Simulation summary

cubic GaV₄Se₈ | DFT (r2SCAN) | magnetic moment: 0.38 μB/atom [experiment: GaV4Se8 (rhombohedral distorted lacunar spinel, R3m): saturation moment per atom = 0.06538 μB (1.8 K, SQUID magnetometry)]
Ti₃RuCu₂ (P4/mmm, #123) | DFT (r2SCAN) | magnetic moment: 0.21 μB/atom
TaCoZn (Cmcm) | DFT (r2SCAN) | magnetic moment: 0.00 μB/atom
Zn₂Cr₂O₇ (C2/c, #15) | r2SCAN+U | magnetic moment: 0.18 μB/atom
NbCo₁₀B₃ (Fm-3m, #225) | DFT (r2SCAN) | magnetic moment: 0.78 μB/atom
Ag2US3 (C2/m) | DFT (r2SCAN) | magnetic moment: 0.33 μB/atom
Ni4Pt2Ga (P1) | DFT (r2SCAN) | magnetic moment: 0.39 μB/atom
Nb₃Cl₈ (P-3m1, #164) | r2SCAN+rVV10 | magnetic moment: 0.00 μB/atom
Mn₃In₂O₈ (C2/m, #12) | r2SCAN+U | magnetic moment: 0.23 μB/atom
Na3Sr2EuSb2As (Amm2) | r2SCAN+rVV10 | magnetic moment: 0.78 μB/atom
Fr₂NaGdI₆ (Fm-3m, #225) | r2SCAN+rVV10 | magnetic moment: 0.70 μB/atom
Li₂Tl₂NpTe₄ (C2/m, #12) | r2SCAN+rVV10 | magnetic moment: 0.00 μB/atom